Experiment gives unstrained TiBaO3 (Pm-3m) a band gap of 3.41 eV (thermal gap from high-temperature equilibrium conductivity (above 600 C), conductivity minimum vs PO2). cubic TiBaO₃ (under biaxial strain of +1% in the (001) plane) was studied in HSE03, where its calculated lowest direct bandgap equals 2.893 eV.
Ni3Cu3Sn2 (space group Amm2) (-1.5% biaxial strain in the (001) plane) was studied in PET-OMat-S (machine-learned potential), where its average volume per atom equals 13.4 Å³/atom.
Within PBE, CuLi₂NaO₂ (space group I4mm) (under biaxial strain of -1.5% in the (001) plane) is found to have a calculated electronic band gap of 2.61 eV.
Pt2Ni2GeSi3 (space group Pm) was studied in PBE, where its average volume per atom equals 14.2 Å³/atom.
SnZrSr₂O₆ (space group C2/m) was studied in LDA, where its ΔEf equals -3.24 eV/atom.
Measurements on unstrained HfS2 (1T, P-3m1) find a highest zone-centre phonon of 337.4 cm⁻¹ (single crystal, 300 K, Raman scattering). CdI2-type HfS₂ ((0001) plane strained biaxially by -3%, remaining dimensions unchanged) was studied in LDA (remark: without LO-TO splitting), where its highest optical phonon frequency at Γ equals 360 cm^-1.
When unstrained PbCsCl3 (Pm-3m) is measured, the volume is 35.22 Å³/atom (diffraction). Within SevenNet-0 (machine-learned potential), cubic PbCsCl₃ (under biaxial strain of -1.6% in the (001) plane) is found to have an average volume per atom of 37.0 Å³/atom.
Within PBEsol, ordered FeSn₀.₅Si₀.₅ (space group P6̄m2) is found to have an average volume per atom of 14.5 Å³/atom.
Experimentally, Fe (Im-3m) has a shear modulus of 78 GPa (polycrystal, 300 K). Experimentally, Fe (fcc, Fm-3m) has an ordered moment of 0.7 μB (for Fe, metastable fcc phase). Experimentally, Fe (α, Im-3m) has a Young's modulus of 200 GPa. Fe (space group Fm3̄m) was studied in PBEsol (remark: doubtful), where its Voigt–Reuss–Hill shear modulus equals 193.7 GPa, its modulus of elasticity (Hill average) equals 482.1 GPa, its elastic modulus C11 equals 472.1 GPa, its elastic modulus C12 equals 235.3 GPa, its elastic modulus C44 equals 269.4 GPa and its maximum local spin moment equals 0.389 μB.
Zn₆S₅Te (space group P3m1) was studied in Stillinger-Weber (force field), where its Voigt–Reuss–Hill shear modulus equals 33.83 GPa, its modulus of elasticity (Hill average) equals 91.61 GPa, its elastic modulus C11 equals 178.9 GPa, its elastic modulus C12 equals 92.53 GPa, its elastic modulus C13 equals 72.14 GPa and its elastic modulus C33 equals 129.6 GPa.
alpha-MoSi₂ (space group I4/mmm) (under 8 GPa) was studied in PBEsol, where its dilatation ΔV/V equals -3.328 %.
L12 ScPt3 (space group Pm-3m) was studied in PBE, where its isotropic Poisson ratio (VRH) equals 0.299, its longitudinal wave speed cL in a polycrystal equals 4.433 km/s, its polycrystalline transverse sound velocity equals 2.376 km/s and its Debye temperature from elastic wave velocities equals 313.1 K.